DFT results

[HSE06] Zr2NiGe2 (space group C2/m), (001) surface, 8.5 Å film: WF = 3.66 eV
[HSE06] wurtzite-derived N₃PZn₂, Sb_N center (next to 1 P), 1 in 18: theoretical width of the largest electronic gap close to EF = 2.489 eV, theoretical electronic gap between occupied and empty levels = 2.489 eV [measured: undoped N3PZn2 (Cmc21): band gap = 3.8 eV (powder, 295 K, diffuse reflectance)]
[r2SCAN+D4] BaOSZn (space group Pca2₁, no. 29): volume = 20.8 Å³/atom [measured: BaOSZn (Cmcm): volume = 19.47 Å³/atom (240 K, diffraction)]
[PET-OMat-S+D3(BJ) (machine-learned potential)] AgBa₂IO₆ (space group R3̄, no. 148), Te_I center, 1 in 4: substitution energy = -1.90 eV
[r²SCAN] Al₁₂W (space group Im3̄, no. 204), Si_W center, 1 in 4: substitution energy = 2.57 eV
[HISS] HfZr3Mo2Si4 (space group Amm2): theoretical band gap Eg = 0.00 eV
[r2SCAN+rVV10] Ge₆Se₈Sn (space group R3̄, no. 148), sheet, 1 layer: CBM depth below vacuum = 4.73 eV
[HSE06] AlInS₂(110) surface (space group C2/m, no. 12), 15.2 Å film: CBM depth below vacuum = 4.39 eV
[HSE06] Cd₅SSe₃Te₂Zn (space group Pm, no. 6) (remark: doubtful: it includes the strain energy of another functional's geometry): formation energy referenced to the Pm phases of ZnCd₅Se₃Te₃ and ZnCd₅Se₃S₃ = 4.959 meV per atom
[LDA] Al₂Mo₃W₃(101̄0) surface (space group R32, no. 155), 6.0 Å film (remark: doubtful: it includes the strain energy of another functional's geometry): E_surf = 3.50 J m⁻²
[HSEsol] IMgSbSe₂(100) surface (space group C2/m, no. 12), 13.2 Å film: theoretical Eg (direct) = 1.578 eV
[r²SCAN] CaGa₂Pt₂Sc(112̄0) surface (space group P3̄m1, no. 164), 8.7 Å film: theoretical band gap Eg = 0.00 eV